Computed values

Compound, Symmetry, System, experiment, Method, Remark, Result
HfN, "P63/mmc, hexagonal", +0.5% isotropic strain within the (0001) plane, -, DFT-r2SCAN, -, density of states at the Fermi level 0.256 states/eV per atom
S2Ti, "P42/nmc, tetragonal", at p = 4 GPa, -, DFT (LDA), -, density of states at the Fermi level 0.042 states/eV per atom
VN, Fm-3m, at 9 GPa, -, DFT-r2SCAN, -, density of states at the Fermi level 0.781 states/eV per atom; mean Fermi velocity 4.823 10⁵ m/s
BNi6Si2, "P-62m, hexagonal", -, -, DFT-PBE, -, density of states at the Fermi level 0.471 states/eV per atom
ZrN, Fm-3m, at 9 GPa, "ZrN (NaCl type, Fm-3m) at ambient pressure: shear modulus 159 GPa; ZrN (fcc, Fm-3m) at ambient pressure: Young's modulus 495 GPa; ZrN (rock salt, Fm-3m) at ambient pressure: C11 471 GPa, C12 88 GPa", DFT-PBEsol, -, density of states at the Fermi level 0.323 states/eV per atom; mean Fermi velocity 10.48 10⁵ m/s; shear modulus (Hill average) 177.5 GPa; Young's modulus (Hill average) 446.8 GPa; elastic constant C11 677.6 GPa; elastic constant C12 124.2 GPa
Mg7La, P4/mmm, "+2% biaxial strain in the (001) plane, other dimensions held", -, DFT-PBEsol, -, "density of states at the Fermi level 0.557 states/eV per atom; energy relative to the unstrained cell 5.022 meV/atom; mean in-plane stress, positive in tension 1.546 GPa"
CaF2-type NiSi2, -, -, -, DFT-PBEsol, -, density of states at the Fermi level 0.296 states/eV per atom; mean Fermi velocity 6.707 10⁵ m/s; shear modulus (Hill average) 52.24 GPa; Young's modulus (Hill average) 141.2 GPa; elastic constant C11 198.6 GPa; elastic constant C12 138.7 GPa
WIr, P4/nmm, -, -, DFT (LDA), -, density of states at the Fermi level 0.631 states/eV per atom; mean Fermi velocity 5.272 10⁵ m/s
ordered InP0.5Sb0.5, "R3m, rhombohedral", -, -, DFT-PBEsol, -, density of states at the Fermi level 0.049 states/eV per atom
PbSb2Si, "R3m, rhombohedral", -, -, PBE+D3(BJ), -, density of states at the Fermi level 0.282 states/eV per atom
Ge2MgMnN4, "Cm, monoclinic", -, -, DFT (LDA), not the ground state, density of states at the Fermi level 0.144 states/eV per atom; spin polarisation near the Fermi level 47.26 %; largest spin moment on one atom 4.359 μB
ClHf, "R-3m, rhombohedral", -, -, PBE+D3(BJ), -, density of states at the Fermi level 0.235 states/eV per atom; mean Fermi velocity 2.592 10⁵ m/s
C2ErTa, "R-3m, rhombohedral", -, -, DFT-r2SCAN, -, density of states at the Fermi level 1.490 states/eV per atom; mean Fermi velocity 1.017 10⁵ m/s; spin polarisation near the Fermi level -90.60 %; largest spin moment on one atom 2.939 μB
In3Na2PbSn2, "Pmmm, orthorhombic", -, -, LAK, -, density of states at the Fermi level 0.484 states/eV per atom
BaGe, "Cmcm, orthorhombic", "uniaxial strain ∥ [001]: +2%, transverse dimensions constant", -, DFT-PBEsol, -, "density of states at the Fermi level 0.333 states/eV per atom; energy relative to the unstrained cell 2.076 meV/atom; uniaxial stress, positive in tension 1.191 GPa"
CoPd3Si4, "Pm, monoclinic", -, -, AM05, -, density of states at the Fermi level 0.270 states/eV per atom
Ge2NbSi2Ti3, "Pm, monoclinic", +1.5% isotropic strain within the (001) plane, -, DFT-PBE, -, "density of states at the Fermi level 0.648 states/eV per atom; energy relative to the unstrained cell 3.366 meV/atom; mean in-plane stress, positive in tension 2.224 GPa"
NiPdSi2, P21, at 12 GPa, -, DFT-PBEsol, -, density of states at the Fermi level 0.233 states/eV per atom
Ni, "Cmcm, orthorhombic", -, "Ni (Fm-3m): ordered moment 0.6 μB (for Ni, reduced to saturation at 0 K)", DFT-PBEsol, -, density of states at the Fermi level 1.677 states/eV per atom; mean Fermi velocity 2.231 10⁵ m/s; spin polarisation near the Fermi level -77.85 %; largest spin moment on one atom 0.638 μB; energy relative to the fcc structure 223.3 meV/atom
CSi, "P3m1, trigonal", -, -, DFT-PBE, -, density of states at the Fermi level 0.238 states/eV per atom
Co3Ta, "P63/mmc, hexagonal", at p = 5 GPa, -, DFT-PBEsol, -, density of states at the Fermi level 0.814 states/eV per atom; enthalpy relative to the R-3m structure 6.83 meV/atom
La2In3Sn2Pb, Pmmm, -, -, WC, -, density of states at the Fermi level 0.601 states/eV per atom
Bi2HfSb4Sr, "P4/mmm, tetragonal", -, -, LDA (VWN), "doubtful: the k-mesh, or the interpolation on it, may be too coarse", density of states at the Fermi level 0.716 states/eV per atom
Cd2Si2Y, "P-3m1, trigonal", -, -, DFT-PBEsol, -, density of states at the Fermi level 0.351 states/eV per atom